Computed values

With r2SCANh, we obtain for chalcopyrite LiGaTe2 an ε(0) of 9.
With DFT-r2SCAN, we obtain for Th2PbC (R-3m) a magnetic moment of 0.0 μB/atom.
Calculations on Cd1 Hg1 Se1 Te1 (I212121) with r2SCAN+rVV10 yield a magnetic moment of 0.0 μB/atom.
With DFT-r2SCAN, we obtain for the (30-1) surface of Sc4Pd2In5 (P2/m) a surface energy σ of 1.2 J m-2.
Calculations on the Hf-Co-In compound Hf2CoIn (P4/mmm) with DFT-r2SCAN yield a smallest unscreened plasma frequency for any polarisation direction of 3.73 eV, a largest principal plasma frequency of 4.26 eV, an ωp (E ∥ a) of 3.73 eV, an ωp,b of 3.73 eV, an intraband plasma frequency for c-axis polarisation of 4.26 eV and an rms Fermi velocity of 4.28 10⁵ m/s.
Calculations on titanium oxide (Ti6O) (P-31m) with DFT-r2SCAN yield a modulus of rigidity (G) of 70 GPa and a Young modulus of 181 GPa.
Calculations on In1 Sb1 Si1 (Imm2) with r2SCAN+rVV10 yield a modulus of rigidity (G) of 30 GPa and a Young modulus of 77 GPa.
With r2SCAN+U, we obtain for Sr6Y3Cu8FeO22 (P2/m) an E_form of -2.1 eV atom⁻¹.
Calculations on a (100)-oriented surface of bismuth sulfide (Bi2S3) (Pnma) with r2SCAN+rVV10 yield a surface energy σ of 0.3 J m-2.
With DFT-r2SCAN, we obtain for a (21-30)-oriented surface of Lu-Pt-Bi compound Lu6PtBi2 (P-62m) a surface energy σ of 1.0 J m-2.
With r2SCAN, at 300 K with vibrations, we obtain for Ge1 Li4 O4 (Cmcm) a vibrationally corrected r²SCAN volume at room temperature of 9.74 Å³/atom. When it is measured, the volume is 9.60 Å³/atom (diffraction).
Calculations on Zn2TaN3 (Cmc21) with DFT-r2SCAN yield a high-frequency dielectric constant ε∞ (r2SCAN) of 6.35.
With DFT-r2SCAN, we obtain for magnesium titanium nitride (MgTi4N5) (Immm) a magnetic moment of 0.0 μB/atom.
With DFT-r2SCAN, we obtain for Al5 Sb3 Te3 (Cm) a B0 of 40 GPa.
Calculations on strontium zinc selenide (SrZnSe2) (Pmn21) with r2SCAN+rVV10 yield a theoretical density of 4.88 g/cc, an energy relative to competing phases of 135 meV/atom and a cohesive energy of the solid of 3.73 eV atom⁻¹.
With DFT-r2SCAN, we obtain for a (0001)-oriented surface of lithium barium osmium oxide (LiBa3Os2O9) (P63/mmc) a surface energy σ of 0.6 J m-2.